DFT results

r²SCAN+U gives orthorhombic Cs2MnO3 (space group I2_12_12_1) a formation enthalpy of -1.66 eV/atom. DFT (r2SCAN) predicts that tetragonal RuIrVO6 (space group P4_2nm) has a formation enthalpy of -1.57 eV/atom. DFT (r2SCAN) predicts that tetragonal Mg4ZnO5 (space group I4/m) (spin-unpolarized) has a formation enthalpy of -2.69 eV/atom. DFT-PBE gives m-ZrO2 a formation enthalpy of -3.42 eV/atom. Experiment gives it a formation enthalpy of -1100.6 kJ/mol (monoclinic, 298 K). r²SCAN+rVV10 predicts that cubic Cs2AgAu (space group Fm-3m) has a formation enthalpy of -0.08 eV/atom. DFT (r2SCAN) predicts that cubic CuPt3O4 (space group Pm-3n) has a formation enthalpy of -0.44 eV/atom. r²SCAN+rVV10 predicts that orthorhombic BaCa2Br6 (space group Pnma) has a formation enthalpy of -2.37 eV/atom. DFT (r2SCAN) gives orthorhombic FeCoPt (space group Imm2) a formation enthalpy of -0.20 eV/atom. DFT (r2SCAN) gives hexagonal TiTa4As3P2 (space group P6_3/mmc) (spin-unpolarized) a formation enthalpy of -0.85 eV/atom. DFT-PBE predicts that monoclinic Ga3S3Br2Cl (space group P2_1) has a formation enthalpy of -0.83 eV/atom. DFT (r2SCAN) gives cubic Li2AlB (space group F-43m) a formation enthalpy of 0.06 eV/atom. DFT-PBEsol gives hexagonal Ta4Ru3B3 (space group P6_3mc) a formation enthalpy of -0.39 eV/atom. DFT (r2SCAN) gives tetragonal BaSrSn (space group P4/nmm) a formation enthalpy of -0.74 eV/atom. DFT (r2SCAN) predicts that Gd2MgSiO6 (space group P21/c) has a formation enthalpy of -3.40 eV/atom. DFT (r2SCAN) predicts that tetragonal Li3BN2 (space group P4_2/mnm) has a formation enthalpy of -0.96 eV/atom. In experiments on it, the formation enthalpy is -534 kJ/mol (give or take 0.029). DFT (r2SCAN) predicts that orthorhombic TiV2B2 (space group Cmmm) has a formation enthalpy of -0.72 eV/atom. DFT (r2SCAN) predicts that TaNbCo4In2 (space group P4/mmm) has a formation enthalpy of -0.10 eV/atom. DFT (r2SCAN) gives orthorhombic InIrS3 (space group Pna2_1) a formation enthalpy of -0.55 eV/atom. r²SCAN+D3 gives MgF2·5H2O (space group C2/c) a formation enthalpy of -1.50 eV/atom. DFT-PBE gives rhombohedral Y2HfOs6 (space group R-3m) a formation enthalpy of -0.29 eV/atom. r²SCAN+rVV10 gives U3BiN (space group Pm-3m) a formation enthalpy of -0.58 eV/atom. r²SCAN+rVV10 gives GaThI (space group P-3m1) a formation enthalpy of -1.04 eV/atom. r²SCAN+rVV10 gives tetragonal KLiS (space group P4/nmm) a formation enthalpy of -1.44 eV/atom. DFT (r2SCAN) gives hexagonal TbCuSn (space group P6_3mc) a formation enthalpy of -0.69 eV/atom. DFT (r2SCAN) gives Zr5OsSb3 (space group P63/mcm) a formation enthalpy of -0.69 eV/atom. r²SCAN+rVV10 predicts that monoclinic LaC9 (space group C2/m) (spin-unpolarized) has a formation enthalpy of -0.10 eV/atom. DFT-PBE predicts that hexagonal LaHBr2 (space group P6_3/mmc) has a formation enthalpy of -1.62 eV/atom. DFT (r2SCAN) gives rhombohedral NiCu2Al5 (space group R3m) a formation enthalpy of -0.36 eV/atom. DFT (r2SCAN) predicts that trigonal CsBaAl2Si2 (space group P-3m1) has a formation enthalpy of -0.27 eV/atom. DFT (r2SCAN) gives CaThOs4P4 (space group P4/mmm) a formation enthalpy of -0.77 eV/atom. DFT (r2SCAN) gives tetragonal RbClO4 (space group P4/nbm) a formation enthalpy of -0.68 eV/atom. In the lab, RbClO4 (Pnma) shows a formation enthalpy of -437.2 kJ/mol (298.15 K, evaluated thermochemical table). r²SCANh gives monoclinic CsAuS2 (space group C2/c) a formation enthalpy of -0.70 eV/atom.